{"formula": "chalcopyrite AGSe", "sg": "I4̄2d", "xc": "r²SCAN", "volumetric mass density [g cm⁻³]": 5.600, "⟨dNN⟩ [Å]": 2.480, "lattice constant a [Å]": 6.015, "lattice constant c [Å]": 11.00, "mean Ag-site bond distance (CN = 4) [Å]": 2.652, "experiment": "density = 5.84 g/cm³ (chalcopyrite, X-ray), a = 5.96 Å"}
{"formula": "cubic Fe1 V1", "sg": "Pm3̄m", "xc": "r²SCAN", "remark": "doubtful", "cell volume per atom [Å³ per atom]": 12.7, "experiment": "volume = 12.32 Å³/atom (diffraction)"}
{"formula": "orthorhombic ordered Mg₀.₅Cd₀.₅Se₀.₅S₀.₅", "sg": "Pmm2", "case": "ε_biax = -2.25% in the (001) plane", "xc": "r²SCAN", "cell volume per atom [Å³ per atom]": 19.9}
{"formula": "rhombohedral ordered W₀.₅Mo₀.₅O₃", "sg": "R3m", "case": "8 GPa", "xc": "revPBE0", "remark": "without LO-TO splitting", "highest-frequency Γ mode without LO–TO splitting [1/cm]": 1134}